Simulation summary

| Formula | Space group | System | Theory | Remark | Result | experiment |
|---|---|---|---|---|---|---|
| O2Ti-II | - | biaxial ε∥ = +0.75%, (100) plane | MACE-MPA-0 (machine-learned potential) | - | E_strain 1.028 meV/atom; mean in-plane normal stress in the tension-positive convention 2.064 GPa | - |
| CdGeSeTe | R3m | - | r²SCAN | doubtful: it includes the strain energy of another functional's geometry | ΔHf -0.3 eV per atom | - |
| 1T-Te2Ti | P-3m1 | lattice parameters set to ZrTe2 values | LDA | - | density of electronic states g(E) within roughly 0.2 eV on either side of the Fermi level 0.491 states/eV per atom; mean Fermi speed 3.706 10⁵ m/s | - |
| FNiPSn | P4/mmm | at 8 GPa | PBEsol | - | density of electronic states g(E) within roughly 0.2 eV on either side of the Fermi level 0.909 states/eV per atom; mean Fermi speed 2.563 10⁵ m/s; spin polarization ratio near the Fermi energy -76.79 %; maximum site-projected spin moment 0.625 μB | - |
| LaScSi2O7 | C2 | - | PBE | - | average electron effective mass 2.48 mₑ | - |
| Co3GeSi2Ti3 | P-6 | - | SevenNet-0 (machine-learned potential) | without LO-TO splitting | highest-frequency Γ mode without LO–TO splitting 389 cm⁻¹ | - |
| LaO6TaV | P312 | - | r²SCAN | - | density of electronic states g(E) within roughly 0.2 eV on either side of the Fermi level 0.726 states/eV per atom; spin polarization ratio near the Fermi energy 100 %; maximum site-projected spin moment 1.035 μB | - |
| Cl6Cs2LaNa | P4/mmm | at 8 GPa | r²SCAN | - | V/N 27 Å³ per atom | - |
| AsIn4P2Sb | R3m | biaxial ε∥ = +1.6%, (0001) plane | PBE | - | unit-cell edge length a 4.440 Å; c lattice constant 42.62 Å; theoretical density 4.916 g cm⁻³; ⟨dNN⟩ 2.645 Å; minimum first-shell coordination distance d_min of Sb 2.794 Å; d_max from Sb to its first coordination shell 2.868 Å | - |
| CdNiO2 | R-3m | - | LDA | - | net spin moment 0.5 μB per atom | - |
| Cd4S2SeTe | Pm | - | PBEsol | without LO-TO splitting | highest-frequency Γ mode without LO–TO splitting 268 cm⁻¹ | - |
| AlGa2InO6 | R3 | - | WC | doubtful: it includes the strain energy of another functional's geometry | ΔHf -2.1 eV per atom | - |
| La2Li2Si2Sn | Cmc2_1 | - | PET-OMat-S (machine-learned potential) | without LO-TO splitting | highest-frequency Γ mode without LO–TO splitting 432 cm⁻¹ | - |
| Co2Pd | Immm | biaxial ε∥ = +3%, (001) plane | PW91 | - | density of electronic states g(E) within roughly 0.2 eV on either side of the Fermi level 1.171 states/eV per atom; mean Fermi speed 2.819 10⁵ m/s; spin polarization ratio near the Fermi energy -76.60 %; maximum site-projected spin moment 1.831 μB | - |
| FePt3 | R-3m | - | optB86b-vdW | - | density of electronic states g(E) within roughly 0.2 eV on either side of the Fermi level 1.008 states/eV per atom; mean Fermi speed 4.365 10⁵ m/s; spin polarization ratio near the Fermi energy 2.40 %; maximum site-projected spin moment 2.858 μB | FePt3 (phase not stated): ordered moment = 3.3 μB (for Fe) |
| O8TiV2W | Cmmm | - | PET-OMat-S (machine-learned potential) | - | lowest zone-center optical phonon frequency (negative if imaginary) -34.92 cm⁻¹ | - |
| Ba2O6TiZr | Fm-3m | - | revPBE | doubtful: it includes the strain energy of another functional's geometry | relative energy vs. the P4/mmm polymorph -8.81 meV/atom | - |
| RuNi3Si4 | Pm | +0.5% biaxial strain in the (001) plane | CHGNet 0.3.0 (machine-learned potential) | - | V/N 13 Å³ per atom | - |
| F2Mg | Imma | - | PET-OMat-S+D3(BJ) (machine-learned potential) | - | relative energy vs. the Pa-3 polymorph 120.6 meV/atom | - |
| Sr2ZrRuO6 | I4/m | -1% biaxial strain in the (001) plane | MACE-MPA-0 (machine-learned potential) | - | V/N 13 Å³ per atom | - |
| Fe2Pd5Pt | P4/mmm | - | PET-OMat-S (machine-learned potential) | without LO-TO splitting | highest-frequency Γ mode without LO–TO splitting 208 cm⁻¹ | - |
| C2SiZr | R3m | uniaxial ε_[0001] = +2.25%, ε⊥ = 0 | r²SCAN | without LO-TO splitting | highest-frequency Γ mode without LO–TO splitting 738 cm⁻¹ | - |
| Al3LaLi2 | P6/mmm | - | PBEsol | - | lowest zone-center optical phonon frequency (negative if imaginary) 112.0 cm⁻¹ | - |
| Mn3Ni3Sn2 | Pm | uniaxial ε_[100] = +2.4%, ε⊥ = 0 | PBE | - | net spin moment 0.6 μB per atom | unstrained Ni1.5Mn1.5Sn (alloy, Fm-3m): saturation moment per atom = 1 μB (3 K, SQUID M(H) extrapolated from 7 T to zero field) |
| As2CdSn | R-3m | - | revPBE | - | density of electronic states g(E) within roughly 0.2 eV on either side of the Fermi level 0.618 states/eV per atom; mean Fermi speed 7.005 10⁵ m/s; G_Hill 24.68 GPa; Hill Young's modulus EH 65.12 GPa; relative energy vs. the I-42d polymorph 153.7 meV/atom; Hill-averaged Poisson ratio 0.320 | As2CdSn (I-42d): Young's modulus = 75 GPa |
| CoMnTe4Zr12 | P-62m | biaxial ε∥ = +1%, (0001) plane | SevenNet-0 (machine-learned potential) | - | E_strain 1.820 meV/atom; mean in-plane normal stress in the tension-positive convention 1.345 GPa | - |
| S5SeSn3 | P3m1 | at 1 GPa | r2SCAN+rVV10 | - | V/N 23 Å³ per atom | - |
| EuPb3 | P4/mmm | - | r²SCAN | - | ΔHf -0.5 eV per atom | EuPb3 (AuCu3 type, Pm-3m): formation enthalpy = -41.94 kcal/mol, or -0.4547 eV/atom (298 K, DTA) |
| Ta | Im-3m | - | revPBE | - | V/N 19 Å³ per atom | volume = 18.06 Å³/atom (diffraction) |
| 2H-AuAlO2 | P63/mmc | +0.5% biaxial strain in the (0001) plane | PBEsol | - | unit-cell edge length a 2.921 Å; theoretical density 9.390 g cm⁻³; ⟨dNN⟩ 1.979 Å; minimum first-shell coordination distance d_min of Al 1.933 Å; d_max from Al to its first coordination shell 1.933 Å; εzz (z normal to the (0001) plane) -0.210 % | - |
| Ge2Ni3PtSi2 | Pm | uniaxially strained by +1% along [001] | PBEsol | - | V/N 13 Å³ per atom | - |
| AsGaIn3Sb3 | Amm2 | - | PET-MAD-S 1.6 (machine-learned potential) | - | Debye temperature ΘD from the average sound velocity 211.0 K | - |